We ran GW (G0W0 from r2SCAN) on cubic perovskite potassium cadmium trifluoride and found that its calculated VBM–CBM gap is 6.43 eV. We ran HSE06 on NaC9H7O7 in #2 (under uniaxial strain of -0.5% in the [001] direction) (remark: doubtful) and found that its orientationally averaged effective hole mass (harmonic average) is 2.360 m₀. When neptunium in #129 ((001) in-plane biaxial strain of +2%) is calculated with PBEsol, the V/N is 18.0 Å^3/atom. In experiments on unstrained Np (Pnma), the volume is 19.22 Å³/atom (diffraction). We ran r2SCAN+D3(BJ) on S2Se4TiW2 in #156 (under uniaxial strain of -1.2% in the [11-20] direction) and found that its calculated VBM–CBM gap is 0.00 eV. When PbSSeSn in #10 is calculated with LAK, the calculated VBM–CBM gap is 0.23 eV. When CoFe6W in #69 is calculated with OFR2, the density of states N(E) averaged over approximately EF ± 0.2 eV is 1.304 states/eV per atom, the spin polarization P close to the Fermi level is 11.50 % and the maximum site-projected spin moment is 1.244 Bohr magnetons. When GaAlS2 in I4/mcm is calculated with HSE06, the calculated minimum direct band gap is 0.894 eV. When Pb2RuTaO6 in P4/mmm (at 15 GPa) is calculated with r2SCAN, the net magnetization is 0.10 μB/atom. We ran PBEsol on NbNi in #123 (in the NbPd lattice) and found that its net magnetization is 0.00 μB/atom. We ran PBEsol on As3In4P in #38 and found that its incompressibility is 58 GPa. When CoAg2Cu2 in I4/mmm (+2% biaxial strain in the (001) plane, other dimensions held) is calculated with PBEsol, the density of states N(E) averaged over approximately EF ± 0.2 eV is 0.771 states/eV per atom, the spin polarization P close to the Fermi level is -59.94 %, the maximum site-projected spin moment is 1.521 Bohr magnetons, the element-resolved orbital moment for the most magnetic element is 0.114 Bohr magnetons, the E(ε) − E(0) is 9.380 meV per atom and the direction-averaged in-plane stress σip (positive for tension) is 5.505 GPa. When Ag2GeS3 in #9 ((001) in-plane biaxial strain of +3%) is calculated with PBEsol, the E(ε) − E(0) is 11.12 meV per atom and the direction-averaged in-plane stress σip (positive for tension) is 2.824 GPa. We ran r2SCAN on OSbSe in #139 (in the BiSeO lattice) and found that its avg. NN distance rNN is 2.340 angstrom and its average distance from the Sb site to its 4 nearest neighbors is 2.329 angstrom. We ran PET-OMat-S (machine-learned potential) on Cr10W in #12 and found that its lowest zone-center optical phonon frequency (negative if imaginary) is 102.7 cm^-1. We ran PET-OMat-S (machine-learned potential) on NbO6VZn in #8 (under uniaxial strain of +2% in the [100] direction) and found that its V/N is 12.4 Å^3/atom. We ran RS-DDH on Ti4Co3IrAs4 in P-43m and found that its calculated VBM–CBM gap is 1.18 eV. We ran HSE06 on Hg2Pb3SnTe6 in #65 (remark: doubtful: it includes the strain energy of another functional's geometry) and found that its formation energy per atom is -0.27 eV atom⁻¹. When Cu2HgSeSiTe3 in #8 (ordered, space group Cm, 50% unlike pairs) is calculated with PBEsol, the formation energy per atom is -0.07 eV atom⁻¹. When Ag3Ga2S6Tl in #82 is calculated with r2SCAN, the density is 5.199 g/cm3, the avg. NN distance rNN is 2.377 angstrom, the a-axis lattice constant is 5.806 angstrom, the length of lattice vector c is 32.59 angstrom and the average distance from the S site to its 4 nearest neighbors is 2.467 angstrom. We ran AM05 on AlAu6Ba2Tl5 in #6 (remark: doubtful: it includes the strain energy of another functional's geometry) and found that its formation energy per atom is -0.30 eV atom⁻¹. When monoclinic niobium(IV) telluride in #12 ((010) in-plane biaxial strain of +1.5%) is calculated with MS-B86bl, the calculated VBM–CBM gap is 0.00 eV. In the lab, unstrained NbTe2 (C2/m) shows a band gap of 0 eV (a metal, no gap). When F14N2Pd in #87 ((001) in-plane biaxial strain of +3%) is calculated with r2SCAN+D3(BJ), the calculated minimum direct band gap is 2.732 eV. When AlAu3 in #140 is calculated with r2SCAN, the density of states N(E) averaged over approximately EF ± 0.4 eV is 0.248 states/eV per atom. When HgInTeI in P3m1 is calculated with HSE06+D3, the calculated VBM–CBM gap is 1.41 eV. When C14H14N4O6 in #2 (under uniaxial strain of +2.4% in the [010] direction) is calculated with HSE06+D3, the calculated VBM–CBM gap is 3.54 eV. We ran PET-OMat-S (machine-learned potential) on Co4PdPt in #156 and found that its incompressibility is 196 GPa. We ran PBEsol on C4Si4SnZr in #8 and found that its calculated VBM–CBM gap is 0.00 eV. We ran r2SCAN+rVV10 on C8H12Cl4N4O2V2 in #2 (under 0.5 GPa) and found that its maximum site-projected spin moment is 0.732 Bohr magnetons. We ran r2SCAN on C40 NbSi2 in P6222 and found that its density of states N(E) averaged over approximately EF ± 0.2 eV is 0.351 states/eV per atom. We ran mBEEF on C2Y3 in #166 (under 1 GPa) and found that its density of states N(E) averaged over approximately EF ± 0.2 eV is 0.268 states/eV per atom. We ran r2SCAN on V6WFe in Amm2 (-0.5% biaxial strain in the (001) plane) and found that its longest V bond length in the first coordination shell is 3.018 angstrom and its strain component in the direction normal to (001) is 0.632 %. When CoIrNb in #194 is calculated with HSE06, the formation energy per atom is -0.27 eV atom⁻¹.